{"formula": "Ag4Sb2Sr", "sg": "R-3m, #166", "case": "in the unit cell of Ag4SrAs2", "xc": "r2SCAN", "density of states within about 0.2 eV of the Fermi level [states/eV per atom]": 0.152}
{"formula": "Co4Ge5Si3", "sg": "P-43m, #215", "xc": "LAK", "density of states within about 0.4 eV of the Fermi level [states/eV per atom]": 0.374}
{"formula": "Br2PtS", "sg": "P21/m, #11", "xc": "r²SCAN+rVV10", "volume [Å³ per atom]": 24.8}
{"formula": "Ta2Ir", "sg": "I4/mmm", "xc": "optPBE-vdW", "remark": "without LO-TO splitting", "highest zone-center phonon [cm⁻¹]": 182}
{"formula": "Mg3NiO4", "sg": "Pm-3m, #221", "xc": "r²SCAN+rVV10", "volume [Å³ per atom]": 9.1}
{"formula": "AlAsIn4Sb4", "sg": "R3m, #160", "xc": "LAK", "density of states within about 0.2 eV of the Fermi level [states/eV per atom]": 0.030}
{"formula": "O6Sc2Sr3", "sg": "I4/mmm, #139", "xc": "r2SCAN", "volume [Å³ per atom]": 15.0}
{"formula": "AgBi4LaS8", "sg": "R3m, #160", "xc": "PBEsol", "lowest optical phonon at the zone centre (negative if imaginary) [cm⁻¹]": 33.47, "mean electronic relative permittivity": 9.081, "long-wavelength refractive index (mean over directions)": 3.014}
{"formula": "Sn4PbTe5", "sg": "I4", "xc": "PBEsol", "bulk modulus [GPa]": 46}
{"formula": "Al2BaGa2O8Sr", "sg": "P-3, #147", "case": "under biaxial strain of -0.5% in the (0001) plane", "xc": "WC", "energy relative to the unstrained cell [meV/atom]": 0.477, "mean in-plane stress, positive in tension [GPa]": -1.105}
{"formula": "AuLiO2Te2Y2", "sg": "P-4m2, #115", "case": "under uniaxial strain of +1.6% in the [100] direction", "xc": "PBEsol", "volume [Å³ per atom]": 19.3}
{"formula": "AlB2InN4", "sg": "Pm, #6", "case": "under uniaxial strain of -0.75% in the [001] direction", "xc": "r2SCAN", "volume [Å³ per atom]": 9.0}
{"formula": "CrFe3Ir3V", "sg": "P-6m2, #187", "xc": "optB88-vdW", "remark": "doubtful", "density of states within about 0.2 eV of the Fermi level [states/eV per atom]": 0.992, "spin polarisation near the Fermi level [%]": -16.14, "largest spin moment on one atom [μB]": 2.005}
{"formula": "YPdAu4", "sg": "R3m", "xc": "MACE-MPA-0 (machine-learned potential)", "remark": "without LO-TO splitting", "highest zone-center phonon [cm⁻¹]": 228}
{"formula": "mercurous fluoride", "sg": "I4/mmm, #139", "xc": "HSE06", "calculated band gap [eV]": 1.98}
{"formula": "Rh5Ru", "sg": "P4/mmm, #123", "xc": "PET-OMAD-S (machine-learned potential)", "remark": "without LO-TO splitting", "highest zone-center phonon [cm⁻¹]": 242}
{"formula": "Al2IrMg4Pt", "sg": "P-6m2, #187", "xc": "PET-OMat-S (machine-learned potential)", "elastic constant C44 [GPa]": 49.26, "Poisson's ratio (Hill average)": 0.279, "longitudinal speed of sound in a polycrystal [km/s]": 4.967, "transverse speed of sound in a polycrystal [km/s]": 2.751, "elastic Debye temperature [K]": 349.0}
{"formula": "La2Zn3InAl4", "sg": "Amm2", "xc": "HSE06", "formation energy [eV per atom]": -0.48}
{"formula": "Ag2S2Sr", "sg": "P-3m1, #164", "xc": "SevenNet-0 (machine-learned potential)", "lowest optical phonon at the zone centre (negative if imaginary) [cm⁻¹]": 62.55}
{"formula": "BiCsF6K2", "sg": "R3, #146", "case": "under 1.5 GPa", "xc": "r2SCAN", "lattice constant a [Å]": 6.712, "density [g/cm³]": 4.371, "mean distance to the nearest neighbour [Å]": 2.371, "shortest distance from K to its first shell of neighbours [Å]": 2.536, "longest distance from K to its first shell of neighbours [Å]": 2.647, "change in volume [%]": -6.534}
{"formula": "AgInMnS3", "sg": "P1, #1", "xc": "HSE06", "magnetic moment [μB per atom]": 0.00}
{"formula": "IrPdV", "sg": "P63/mmc, #194", "case": "in the unit cell of VIrCo", "xc": "r2SCAN", "remark": "without LO-TO splitting", "highest zone-center phonon [cm⁻¹]": 361}
{"formula": "MgZn2Se3", "sg": "P3m1", "xc": "PBEsol", "elastic constant C13 [GPa]": 36.64, "elastic constant C33 [GPa]": 102.8, "elastic constant C44 [GPa]": 17.72, "Poisson's ratio (Hill average)": 0.331, "longitudinal speed of sound in a polycrystal [km/s]": 4.367, "transverse speed of sound in a polycrystal [km/s]": 2.197}
{"formula": "β-cristobalite silica", "sg": "I-42d, #122", "xc": "rev-vdW-DF2", "calculated band gap [eV]": 5.67, "observed": "SiO2 (amorphous, fused silica): band gap = 9.0 eV (298 K)"}
{"formula": "YZrIn", "sg": "I4mm", "xc": "PBEsol", "elastic constant C13 [GPa]": 71.94, "elastic constant C33 [GPa]": 96.62, "elastic constant C44 [GPa]": 72.58, "Drude plasma energy (mean over directions) [eV]": 3.710, "Drude plasma energy (in the basal plane) [eV]": 4.132, "Drude plasma energy (along c) [eV]": 2.676}
{"formula": "c-boron nitride", "xc": "r2SCAN", "remark": "without LO-TO splitting", "highest zone-center phonon [cm⁻¹]": 1040, "observed": "highest zone-centre phonon = 1055 cm⁻¹ (zinc blende, UV Raman)"}
{"formula": "MgOY3", "sg": "Pm-3m, #221", "xc": "PBEsol", "density of states within about 0.2 eV of the Fermi level [states/eV per atom]": 0.672, "shear modulus (Hill average) [GPa]": 50.49, "Young's modulus (Hill average) [GPa]": 123.3, "elastic constant C11 [GPa]": 133.4, "elastic constant C12 [GPa]": 43.61, "elastic constant C44 [GPa]": 54.62}
{"formula": "AlNbO6Pb2", "sg": "Fm-3m, #225", "case": "+1.2% shear deformation between [001] and [110]", "xc": "PBEsol", "remark": "without LO-TO splitting", "highest zone-center phonon [cm⁻¹]": 804}
{"formula": "Sr3CaSe8", "sg": "P2", "case": "+2.4% uniaxial strain along [001]", "xc": "PBEsol", "lowest optical phonon at the zone centre (negative if imaginary) [cm⁻¹]": 50.55}
{"formula": "CuGa3Sr2", "sg": "Pmm2, #25", "xc": "PBEsol", "remark": "without LO-TO splitting", "highest zone-center phonon [cm⁻¹]": 214}
{"formula": "Au2Ga2SSe3", "sg": "C2, #5", "xc": "PBEsol", "hole mass (harmonic mean over directions) [m_e]": 0.209}
{"formula": "TiSn3S4Se4", "sg": "P3m1", "xc": "rVV10", "remark": "without LO-TO splitting", "highest zone-center phonon [cm⁻¹]": 319}